Calculated properties

[AM05] orthorhombic Ba2SiO4 [Pnma], S substituting for O (site 2 of 3), 1 in 16: theoretical max. energy gap near EF = 4.545 eV, theoretical energy gap between occupied and unoccupied states = 4.545 eV
[r2SCAN+rVV10] berndtite (tin(IV) sulfide) [No. 164], substitutional Te on the Sn site (Te_Sn), substituted fraction x = 1/9: theoretical max. energy gap near EF = 1.252 eV, theoretical energy gap between occupied and unoccupied states = 1.252 eV [experiment: undoped SnS2 (berndtite, P-3m1): band gap 2.1 eV]
[r2SCAN] K2Li2SeTe [No. 99]: theoretical max. energy gap near EF = 3.001 eV, theoretical energy gap between occupied and unoccupied states = 3.001 eV
[HSEsol] Ca3MnNiO6 [No. 167], neutral antisite Mn on the Ni sublattice (Mn_Ni), supercell of 44 atoms (remark: not the ground state): theoretical max. energy gap near EF = 2.941 eV, theoretical energy gap between occupied and unoccupied states = 2.941 eV, total magnetic moment per cell = 23 μ_B, largest atomic spin magnetic moment = 4.351 μ_B
[TPSSh] ordered In0.125Ga0.875Sb [No. 42], substitutional Al on the Ga site (Al_Ga) (site 3 of 3), Al doping level: 14.3%: theoretical max. energy gap near EF = 0.698 eV, theoretical energy gap between occupied and unoccupied states = 0.698 eV
[HSE06] KRhO2 [R-3m], N substituting for O, 25% N: theoretical max. energy gap near EF = 1.438 eV, theoretical energy gap between occupied and unoccupied states = 1.438 eV, total magnetic moment per cell = 1 μ_B, largest atomic spin magnetic moment = 0.397 μ_B
[HSE06] wolframite-type scandium niobate [No. 13], substitutional La on the Sc site (La_Sc), substituted fraction x = 1/4: theoretical max. energy gap near EF = 5.127 eV, theoretical energy gap between occupied and unoccupied states = 5.127 eV [experiment: ScNbO4 (P2/c): optical gap 4.8 eV (from a fit with excitons, not a Tauc plot, at room temperature, by diffuse reflectance, on a powder)]
[HSE06] yttrium tantalate [No. 31], neutral antisite Y on the Ta sublattice (Y_Ta), supercell of 24 atoms: theoretical max. energy gap near EF = 2.403 eV, theoretical energy gap between occupied and unoccupied states = 1.812 eV, total magnetic moment per cell = 2 μ_B, largest atomic spin magnetic moment = 0.745 μ_B [experiment: YTaO4 (phase not stated): optical gap 5.1 eV (undoped, absorption and luminescence spectra)]
[r2SCAN+D3(BJ)-ATM] Zn2GeSi2O8 [No. 12]: theoretical max. energy gap near EF = 3.514 eV, theoretical energy gap between occupied and unoccupied states = 3.514 eV
[HSE06] Cu4Ga3AlSe8 [No. 1], neutral antisite Al on the Cu sublattice (Al_Cu) (site 4 of 4), supercell of 32 atoms: theoretical max. energy gap near EF = 1.257 eV, theoretical energy gap between occupied and unoccupied states = 0.000 eV
[DD-PBE0] CdZn7S8 [Pm], As substituting for S (site 6 of 8), 1 in 16 (remark: doubtful: differences from other cells or methods may come from unequal k-meshes, smearings or other settings): theoretical max. energy gap near EF = 1.338 eV
[HSE06] Mg5CrSi6O18 [No. 44], two solute atoms near each other: theoretical max. energy gap near EF = 3.728 eV, theoretical energy gap between occupied and unoccupied states = 3.728 eV, total magnetic moment per cell = 8 μ_B, largest atomic spin magnetic moment = 3.325 μ_B, pair interaction energy (negative = attractive) = 0.014 eV
[HSE06] NaInSb [No. 1], neutral missing In atom (v_In) (9-fold site), supercell of 36 atoms: theoretical max. energy gap near EF = 0.444 eV, theoretical energy gap between occupied and unoccupied states = 0.000 eV
[HSE06] orthorhombic perovskite ZnGeO3, B-for-Zn substitution, substituted fraction x = 1/8: theoretical max. energy gap near EF = 3.310 eV, theoretical energy gap between occupied and unoccupied states = 0.000 eV
[HSE06] strontium lutetium oxide [No. 141], substitutional N on the O site (N_O), substituted fraction x = 1/16 (remark: doubtful): theoretical max. energy gap near EF = 2.324 eV
[HSE06] ordered Ge0.75Si0.25 [No. 26], substitutional Al on the Ge site (Al_Ge) (site 3 of 3), substituted fraction x = 1/24: theoretical max. energy gap near EF = 0.585 eV, theoretical energy gap between occupied and unoccupied states = 0.000 eV